Simulation summary

Cl6 In1 Tl1 (R-3) | DFT (r2SCAN) | K0: 28 GPa
Ca1 K2 Mn2 Te4 (Cm) | DFT-PBEsol (remark: doubtful) | directionally averaged hole effective mass (harmonic mean): 0.750 m_0
Sc4RuPd2Zn (R-3m) | hybrid DFT (HSE06) | V/N: 17.7 Å3/atom
Mg1 Ni3 (I4/mmm), on the lattice of Pd3Mg | DFT (r2SCAN) | mean Fermi speed: 2.513 10⁵ m/s | spin polarization around the Fermi energy: -66.53 % | largest single-site spin moment (m_max): 0.830 Bohr magnetons
Ta4V6PbSi (P-3m1) | DFT (r2SCAN) | V/N: 15.5 Å3/atom
O7 P2 Si1 (P63/m), -1% biaxial strain in the (0001) plane | DFT-PBEsol | cell parameter a: 4.692 Å | unit cell dimension c: 12.09 Å | crystallographic density Dx: 2.912 g/cm³ | mean distance to the closest neighbouring atom: 1.549 Å | d_min(P–first shell): 1.520 Å | d_max from P to its first coordination shell: 1.569 Å; vs experiment: unstrained O7 P2 Si1 (AIII, monoclinic, P21/c): density 3.046 g/cm³ (single crystal, X-ray density, X-ray diffraction)
Ga4Al2P3As3 (Pm) | DFT (LDA) (remark: doubtful: it includes the strain energy of another functional's geometry) | formation enthalpy: -0.41 eV per atom
Ge2 Pd3 Si2 Zr1 (Pm) | MACE-MPA-0 (machine-learned potential) (remark: doubtful: it relaxed to a cell whose proportions differ from the given one's by over 8%; without LO-TO splitting) | highest phonon wavenumber at q = 0 (without LO–TO splitting): 325 cm-1
Ba2 In2 O5 (P21/c) | hybrid DFT (HSE06) | calculated smallest direct gap: 3.505 eV | median energy of optical excitations: 9.437 eV; vs experiment: Ba2 In2 O5 (Ima2): optical gap 2.94 eV (at an unstated temperature, by diffuse reflectance spectroscopy, on a polycrystal)
ordered Cs0.75Rb0.25I (Im-3m) | PET-MAD-S 1.6 (machine-learned potential) (remark: without LO-TO splitting) | highest phonon wavenumber at q = 0 (without LO–TO splitting): 74 cm-1
Co2 Mn2 Y1 (I4/mmm) | MACE-MPA-0 (machine-learned potential) (remark: not the ground state) | lowest q = 0 optical phonon frequency ν_opt (minus sign if imaginary): 119.8 cm-1
B2 O6 Si1 Zn1 (R-3) | DFT-PBEsol | calculated bandgap energy: 5.18 eV
AgBi2F8 (C2/m), at 20 GPa | DFT (r2SCAN) | cell parameter a: 12.73 Å | lattice parameter b: 3.965 Å | unit cell dimension c: 5.200 Å | crystallographic density Dx: 9.329 g/cm³ | mean distance to the closest neighbouring atom: 2.163 Å | d_min(F–first shell): 2.080 Å
Ga5 Ir1 U1 (P4/mmm), +1% uniaxial strain along [100] | TM | N(E) within ~0.2 eV of EF: 0.506 states/eV per atom
Si-III, -3% uniaxial strain along [110] | DFT-PBEsol | V/N: 17.8 Å3/atom; vs experiment: unstrained Si (Ia-3): volume 18.26 Å³/atom (diffraction)
cinnabar (HgS) (P3221) | r2SCAN+D3(BJ) | calculated smallest direct gap: 1.724 eV; vs experiment: band gap 2.1 eV (red HgS)
Tl2PbBr4 (C2/m) | PET-MAD-S 1.6 (machine-learned potential) (remark: without LO-TO splitting) | highest phonon wavenumber at q = 0 (without LO–TO splitting): 136 cm-1
Na2AgAuTe2 (P-6m2) | DFT (LDA) | formation enthalpy: -0.48 eV per atom
wurtzite AlP, -2.25% biaxial strain in the (0001) plane, other dimensions held | DFT (LDA) (remark: without LO-TO splitting) | highest phonon wavenumber at q = 0 (without LO–TO splitting): 463 cm-1
C4H5N3O5 (P-1), -1.2% biaxial strain in the (001) plane | rVV10 | V/N: 9.4 Å3/atom; vs experiment: unstrained C4H5N3O5 (P-1): volume 9.84 Å³/atom (170 K, diffraction)
Cd1 Ge2 Mn3 (P6/mmm) | HSE03 | magnetization M: 1.61 μB/atom
Al1 Lu1 Se4 Zn1 (I-4), at 2 GPa | HSEsol | strong-absorption onset (α = 10 μm⁻¹): 3.469 eV | power reflection coefficient at 589 nm: 25.94 % | refractive index at 589 nm: 3.076 | imaginary part of the refractive index at 589 nm: 0.000 | refractive index at 193 nm: 2.258 | imaginary part of the refractive index at 193 nm: 2.231
Al1 Cu2 Ti1 (P63/mmc), +1.5% biaxial strain in the (0001) plane | hybrid DFT (HSE06) | N(E) within ~0.2 eV of EF: 0.248 states/eV per atom
Ag1 Ru1 (P4/mmm) | PBEsol+DMFT | maximum long-time d-shell magnetic moment in the paramagnetic phase: 0.441 Bohr magnetons | largest instantaneous d-shell magnetic moment: 1.641 Bohr magnetons | quasiparticle mass renormalisation: 1.439